Task: estimate the HSE06@PBE result for HgS₂Zn (space group P2).
Answer: calculated band gap 1.23 eV

Task: estimate the DFT (PBEsol) result for FInMnO₅Sr₂ (space group Pmmm) (remark: not the ground state; doubtful).
Answer: density of states within about 0.2 eV of the Fermi level 0.157 states/eV per atom and spin polarisation near the Fermi level 95.17 %

Task: estimate the vdW-DF result for anatase-type tin dioxide (space group I4₁/amd).
Answer: calculated band gap 0.58 eV
Experimentally, SnO2 (P42/mnm) has a band gap of 3.6 eV (300 K, optical).

Q: What does GFN1-xTB (tight binding) give for MoSSe (space group P63mc) (remark: doubtful: it relaxed to a cell whose proportions differ from the given one's by over 8%)?
A: The energy relative to the P3m1 order is -2.049 meV/atom.

Q: What does DFT (PBE) give for Cl₄CsK₃ (space group Pm3̄m)?
A: The lattice constant a is 6.615 Å, the density is 2.249 g/cm³, the mean distance to the nearest neighbour is 3.308 Å, the shortest distance from Cl to its first shell of neighbours is 3.308 Å and the longest distance from Cl to its first shell of neighbours is 3.308 Å.

Q: What does DFT (PBE) give for AlGaO₆Sc₂ (space group Cm)?
A: The energy of formation is -2.88 eV per atom.

Task: estimate the DFT (PBEsol) result for B2Al3N5 (space group R3m).
Answer: density 3.306 g/cm³, mean distance to the nearest neighbour 1.689 Å, lattice constant a 2.903 Å, lattice constant c 35.62 Å and mean distance from the B site to its 4 nearest neighbours 1.697 Å

Task: estimate the DFT (r2SCAN) result for HfO₆Pb₂Ti (space group P4mm).
Answer: calculated band gap 2.85 eV

Task: estimate the PW91 result for NiRuSi₄ (space group R3̄m).
Answer: density of states within about 0.2 eV of the Fermi level 0.347 states/eV per atom

Q: What does DFT (PBE) give for O₄TiV (space group I4̄m2) (+0.5% uniaxial deformation along [001])?
A: The net moment is 0.17 μB per atom.

Task: estimate the DFT (PBE) result for A15 GeV₃ (space group Pm3̄n) (uniaxial [001] strain of +1.5%, laterally clamped).
Answer: mean distance to the nearest neighbour 2.447 Å, shortest distance from Ge to its first shell of neighbours 2.671 Å and longest distance from Ge to its first shell of neighbours 2.688 Å

Task: estimate the HSE06@PBE result for a free-standing 2D crystal of BrNSn₂.
Answer: calculated band gap 1.08 eV

Task: estimate the DFT (PBEsol) result for AlScO3 (space group P3m1).
Answer: shear modulus (Hill average) 52.83 GPa, Young's modulus (Hill average) 134.2 GPa, elastic constant C11 330.9 GPa, elastic constant C12 121.5 GPa and elastic constant C13 46.46 GPa
Experiment gives AlScO3 (perovskite, Pnma) a shear modulus of 140 GPa (isotropic aggregate).

Q: What does DFT (PBEsol) give for Cl₁₂Cs₄GeTi (space group R3̄m)?
A: The volume is 29.5 Å³ per atom.

Q: What does DFT (PBEsol) give for PPb (space group Fm3̄m) (at 4 gigapascals)?
A: The bulk modulus is 87 GPa.

Q: What does SCAN give for silver (Ag) (space group Fm3̄m)?
A: The bulk modulus is 110 GPa.
As measured, it has a bulk modulus of 103.6 GPa (single crystal, from (C11+2C12)/3, ultrasonic).